Calculated properties

[r2SCAN meta-GGA] C2NTaTi2 in P6_3/mmc, no. 194: formation energy = -1.24 eV per atom
[r2SCAN+rVV10] ordered Mg0.8Cd0.2S in P6_3/mmc, no. 194: volume = 18.1 Å³ per atom
[RPBE] Zr2Os3Ga in P63/mmc, (0001) surface, slab: large: adsorption energy of N by RPBE = -0.85 eV, adsorption energy of O by RPBE = -1.33 eV, adsorption energy of N less that of O by RPBE = 0.47 eV
[r2SCAN meta-GGA] (0001)-oriented C2LaN2Zr3 surface in R-3m, no. 166 (remark: on (0001), nearest to N): barrier to splitting adsorbed NH3 in r2SCAN = 0.31 eV, transition-state energy for splitting NH3 in r2SCAN = -0.49 eV
[r2SCAN meta-GGA] As4BaCsIr4 in P4/mmm, no. 123: formation energy = -0.65 eV per atom
[r2SCAN meta-GGA] Sn(SeO3)2 in Pa-3: net magnetic moment = 0.00 μB per atom
[r2SCAN meta-GGA] Rb3Se4V in I-43m, no. 217: volume = 35.1 Å³ per atom
[HSEsol] AlMg15Se8Te8 in Cm, no. 8: calculated band gap with spin-orbit coupling = 2.14 eV, energy above competing phases = 64 meV/atom
[r2SCAN+D4] B22LiN22 in C2/m, no. 12 (remark: the magnetic order is undecided): largest atomic moment = 0.08 μB, magnetisation = 0.03 T
[r2SCAN meta-GGA] GaIr2 in P2/m, no. 10: net magnetic moment = 0.00 μB per atom
[HSE06 hybrid DFT] Ba8BiCa7GdMo7O48Sr8 in P1, no. 1: calculated band gap = 3.64 eV
[r2SCAN+U] iron(III) niobate in C2/m, no. 12: volume = 12.8 Å³ per atom [measured: volume 12.11 Å³/atom (diffraction)]
[r2SCAN+U] Ni5Ta3O12 in Cc: shear modulus = 78 GPa, Young's modulus = 205 GPa
[r2SCAN meta-GGA] Al3MnNi2 in P-3m1, no. 164, neutral Mn vacancy defect, Mn-rich: formation energy = 0.22 eV
[r2SCAN meta-GGA] Ho5Zr3Ir2Al2 in F-43m: volume = 23.4 Å³ per atom
[r2SCAN meta-GGA] (001)-oriented Hf2N2Te surface in Immm, no. 71: ionization potential = 5.66 eV
[r2SCAN+U] As2CoO7Rb2 in P-42_1m, no. 113: shear modulus = 21 GPa, Young's modulus = 55 GPa
[r2SCAN+rVV10] CaHfO8Rb4Y2 in Cmce, no. 64: shear modulus = 53 GPa, Young's modulus = 133 GPa
[r2SCAN meta-GGA] Ti10O19 in P-1: volume = 10.5 Å³ per atom
[r2SCAN meta-GGA] LiFeO2 in P63mc, (10-10) surface: work function = 4.65 eV
[r2SCAN+rVV10] cesium metatitanate in Cmcm, no. 63: shear modulus = 13 GPa, Young's modulus = 36 GPa
[r2SCAN meta-GGA] NaHf2TaN4 in P63/mmc: net magnetic moment = 0.00 μB per atom
[r2SCAN+rVV10] GaAlSb2 in P-4m2: shear modulus = 33 GPa, Young's modulus = 84 GPa
[r2SCAN+rVV10] MoB4 in P-3m1, (0001) surface: surface energy = 3.61 J/m²